SrYCoO4 (Cmcm), Amm2 order with 78% unlike pairs | PET-OMat-S (machine-learned potential) | cell volume per atom: 12.2 Å3/atom
SnGe5 (No. 44), (100) plane strained biaxially by +1.6% | DFT-PBEsol | lattice constant a: 4.083 Å | lattice constant b: 12.55 Å | c-axis lattice parameter: 5.927 Å | D_calc: 5.268 g/cc | average nearest-neighbor distance ⟨d_NN⟩: 2.514 Å | shortest Ge–neighbor distance in the first coordination shell: 2.491 Å
RuW2NbO8 (No. 65), +3% uniaxial deformation along [001] | DFT-PBEsol | lattice constant a: 6.793 Å | lattice constant b: 6.847 Å | c-axis lattice parameter: 5.748 Å | D_calc: 8.567 g/cc | average nearest-neighbor distance ⟨d_NN⟩: 1.974 Å | shortest O–neighbor distance in the first coordination shell: 1.939 Å
HfTiS2Se2, 2D sheet, +1.5% uniaxial strain along the shortest lattice vector, other dimensions fixed | DFT-r2SCAN | ionization energy: 5.93 eV
Sr2AlFeO6 (No. 123) | rVV10 | calculated energy gap: 0.00 eV
ordered Sn0.5Si0.5O2 (No. 5), +1.6% uniaxial deformation along [010] | DFT-PBEsol | lattice constant a: 5.230 Å | lattice constant b: 9.460 Å | c-axis lattice parameter: 8.839 Å | D_calc: 3.202 g/cc | average nearest-neighbor distance ⟨d_NN⟩: 1.700 Å | shortest Sn–neighbor distance in the first coordination shell: 1.917 Å
iron digermanide (No. 69), (110) plane strained biaxially by +2% | CHGNet 0.3.0 (machine-learned potential) | cell volume per atom: 14.6 Å3/atom
Y5Al3N8 (C2/m) | PET-OMat-S (machine-learned potential) | cell volume per atom: 13.0 Å3/atom
alpha-Sr3P2O8 (R-3m), +1.6% biaxial strain in the (0001) plane, other dimensions held | MACE-MPA-0 (machine-learned potential) | total energy per atom referenced to zero strain: 3.991 meV atom⁻¹ | mean in-plane normal stress in the tension-positive convention: 2.909 GPa
SnTaGe2 (No. 156) | PET-OMAD-S (machine-learned potential) | shear modulus (VRH average): 6.29 GPa | Young's modulus (Voigt–Reuss–Hill average): 18.17 GPa | single-crystal elastic constant C11: 65.36 GPa | single-crystal elastic constant C12: 42.57 GPa | single-crystal elastic constant C13: 69.97 GPa | single-crystal elastic constant C33: 107.6 GPa
WReO6 (No. 123) | DFT-PBE | density of states within about 0.2 eV of the Fermi energy: 0.167 states/eV per atom
PdNiTe4 (No. 10), (001) plane strained biaxially by +1.5% | PBE+D3(BJ) | lattice constant a: 5.149 Å | lattice constant b: 3.989 Å | c-axis lattice parameter: 6.787 Å | D_calc: 8.048 g/cc | average nearest-neighbor distance ⟨d_NN⟩: 2.611 Å | shortest Pd–neighbor distance in the first coordination shell: 2.698 Å
ordered Sn0.2Si0.8C (No. 156) | DFT-r2SCAN | calculated energy gap: 1.16 eV
lead(IV) sulfide (No. 140), (100) plane strained biaxially by -0.5% | DFT-r2SCAN | total energy per atom referenced to zero strain: 0.269 meV atom⁻¹ | mean in-plane normal stress in the tension-positive convention: -0.333 GPa
hexagonal gallium nitride, -1% uniaxial deformation along [1-100] | PET-OMat-S (machine-learned potential) (remark: without LO-TO splitting) | maximum zone-center phonon frequency (no LO-TO splitting): 670 cm⁻¹ [measured: unstrained GaN (P63mc): highest zone-centre phonon 692 cm⁻¹ (300 K, inelastic x-ray scattering)]
arsenic triiodide (No. 148) | PBE+D3(BJ) | cell volume per atom: 36.2 Å3/atom [measured: volume 40.19 Å³/atom (diffraction)]
V2FeAu (No. 123) | PET-OMat-S (machine-learned potential) | cell volume per atom: 14.0 Å3/atom
ordered AlP0.75As0.25 (No. 115), +2.25% (001) biaxial strain, out-of-plane dimension fixed | PET-OMat-S+D3(BJ) (machine-learned potential) | total energy per atom referenced to zero strain: 11.95 meV atom⁻¹ | mean in-plane normal stress in the tension-positive convention: 3.893 GPa
titanium dioxide (No. 180), (10-10) plane strained biaxially by +2% | DFT-PBE | total energy per atom referenced to zero strain: 4.257 meV atom⁻¹ | mean in-plane normal stress in the tension-positive convention: 1.794 GPa
ilmenite-type magnesium titanate | DFT-PBE | lattice constant a: 5.100 Å | c-axis lattice parameter: 14.03 Å | D_calc: 3.788 g/cc | average nearest-neighbor distance ⟨d_NN⟩: 1.915 Å [measured: a = 5.054, c = 13.905 Å (geikielite, powder, 298 K, after cooling from 890 C, X-ray diffraction), density 3.85 g/cm³]
InScN2 (P3m1) | PW91 | cell volume per atom: 15.4 Å3/atom
BaSrMn2O5 (No. 26), alternating spin-up and spin-down (010) planes | DFT-PBE | cell volume per atom: 13.6 Å3/atom
sodium tetrachloroindate (No. 166), P = 1.5 GPa | PBE+D3(BJ) | calculated min. direct gap: 2.338 eV
SbB3N4 (No. 38) | DFT (LDA) | calculated energy gap: 0.00 eV